Calculated properties

Li2O3Sn (No. 36)
functional: PBEsol+D3(BJ)
calculated Eg^dir: 2.262 eV

MnTa (No. 221)
functional: vdW-DF
DOS near EF (about ±0.2 eV): 0.270 states/eV per atom
average vF: 6.327 10⁵ m/s

Cd2HgMgS4 (No. 121)
functional: r2SCAN+D4
remark: doubtful: it includes the strain energy of another functional's geometry
formation energy: -0.90 eV atom⁻¹

Hf4SnPbAs6 (I-42m)
functional: r2SCAN meta-GGA
V/N: 20.5 A^3/atom

27R-CSi, -2% [0001] uniaxial strain
functional: DD-r2SCANH
calculated band gap: 3.16 eV
lab value: unstrained CSi (2H, P63mc): band gap = 3.2 eV

CaIn3 (No. 225)
functional: DFT-LDA
wavenumber of the lowest-lying optical phonon at the Brillouin zone centre (negative if imaginary): 89.60 1/cm

C3Si2Ti (No. 156)
functional: r2SCAN meta-GGA
V/N: 11.2 A^3/atom

GeO4PbSr2 (No. 25)
functional: LC-ωPBE
remark: doubtful: it includes the strain energy of another functional's geometry
energy relative to the composition-weighted average of SrGeO2 and SrPbO2 in their Pmmn forms: -0.997 meV per atom

P4Ru (No. 20)
functional: SevenNet-0 (machine-learned potential)
formation energy: -0.48 eV atom⁻¹

S2Se2TiZr (No. 10)
functional: rVV10
V/N: 22.8 A^3/atom

SSe3Zn4 (No. 156)
functional: Stillinger-Weber (force field)
V/N: 22.1 A^3/atom

AgAlZn2 (No. 59)
functional: r2SCAN+rVV10
calculated band gap: 0.00 eV

Ba2Ge (No. 225)
functional: DFT (PBEsol)
V/N: 40.4 A^3/atom
lab value: Ba2Ge (Pnma): volume = 38.42 Å³/atom (diffraction)

LaBiO2Te (I4mm)
functional: DFT-LDA
V/N: 20.1 A^3/atom

3R-NbS2
functional: optB88-vdW
remark: without LO-TO splitting
highest Γ-point phonon frequency: 377 1/cm
lab value: highest zone-centre phonon = 450 cm⁻¹ (3-layer polytype, Raman spectroscopy)

GeHf2 (No. 140), +3% [100] uniaxial strain
functional: r2SCAN meta-GGA
λe-ph: 0.324
electron MFP at 300 K: 9.434 nm

BaGeN2 (No. 129)
functional: MS1
DOS near EF (about ±0.2 eV): 0.264 states/eV per atom

CaMoO4 (No. 141)
functional: r2SCAN+rVV10
remark: doubtful: it includes the strain energy of another functional's geometry
formation energy: -2.77 eV atom⁻¹
lab value: CaMoO4 (I41/a): formation enthalpy = -1546 kJ/mol (298 K, Kubaschewski's thermochemical tables)

rock-salt YN (Fm-3m), +1.5% biaxial strain in the (001) plane, other dimensions held
functional: r2SCAN meta-GGA
total energy per atom referenced to zero strain: 8.252 meV per atom
average of the two in-plane principal stresses (tension taken as positive): 5.750 GPa

GaLi2Te4Y (No. 82)
functional: optB88-vdW
remark: doubtful: it includes the strain energy of another functional's geometry
formation energy: -0.87 eV atom⁻¹

CaIn2Sn2 (P-3m1)
functional: r2SCAN meta-GGA
formation energy: -0.32 eV atom⁻¹

MgZn4SSe4 (I-4m2)
functional: DFT (PBEsol)
directionally averaged hole effective mass (harmonic mean): 0.300 m₀
modulus of rigidity (Hill average): 25.29 GPa
Hill-averaged Young's modulus: 66.96 GPa
C11: 106.3 GPa
C12: 30.67 GPa

AlMoNi6 (No. 123)
functional: DFT (PBEsol)
DOS near EF (about ±0.2 eV): 0.796 states/eV per atom
modulus of rigidity (Hill average): 106.1 GPa
Hill-averaged Young's modulus: 275.4 GPa
C11: 327.5 GPa
C12: 177.8 GPa
C13: 179.6 GPa

LaPd2Y (No. 225)
functional: r2SCAN+SOC
V/N: 23.1 A^3/atom